Computed values

DFT (PBEsol) predicts that ordered Mg₀.₅Zn₀.₅Se (space group No. 187) has a bulk modulus of 57 GPa.
DFT (r2SCAN) predicts that Ga₂Al₄P₃Sb₃ (space group No. 115) has a formation energy per atom of -0.4 eV/atom.
DFT (PBEsol) gives Sc₄AuAg₂Cd (space group No. 166) (+1% uniaxial strain along [0001]) an average volume per atom of 20 Å³ per atom.
DFT (PBEsol) predicts that Zn₂HgSe₂Te (space group No. 8) has an average nearest-neighbor distance at the 4-coordinate Zn site of 2.513 angstrom.
DFT (PBEsol) predicts that TaNb3AsP3 (space group Cm) (at 20 GPa) has a density of electronic states g(E) within roughly 0.2 eV on either side of the Fermi level of 0.122 states/eV per atom.
EAM (force field) predicts that Cu7Ag (space group P-6m2) (-0.75% biaxial strain in the (10-10) plane) has an E_strain of 0.823 meV atom⁻¹ and a mean biaxial stress (tension positive) of -1.410 GPa.
DFT-LDA gives LuFeNO (space group No. 123) (spins parallel) a density of electronic states g(E) within roughly 0.4 eV on either side of the Fermi level of 0.665 states/eV per atom, a spin polarization P close to the Fermi level of -72.28 % and a maximum spin magnetic moment on a single atom of 3.257 μB.
DFT (PBEsol) predicts that H₄MnAs₃NS₆ (space group No. 146) has a formation energy per atom of -0.3 eV/atom.
rVV10 predicts that C₂₄H₁₆S₂ (space group No. 14) has an average volume per atom of 10 Å³ per atom. Measurements on C24H16S2 (P21/c) find a volume of 10.14 Å³/atom (293 K, diffraction).
PET-OMat-S (machine-learned potential) predicts that PdAuAgSn₂ (space group No. 156) (remark: without LO-TO splitting) has a highest Γ-point phonon frequency of 161 cm⁻¹.
rev-vdW-DF2 gives BaPbZn₂O₂S₂ (space group No. 156) an average volume per atom of 20 Å³ per atom.
DFT (PBEsol) gives Mg₂AuZn₃ (space group No. 166) a density of electronic states g(E) within roughly 0.2 eV on either side of the Fermi level of 0.267 states/eV per atom.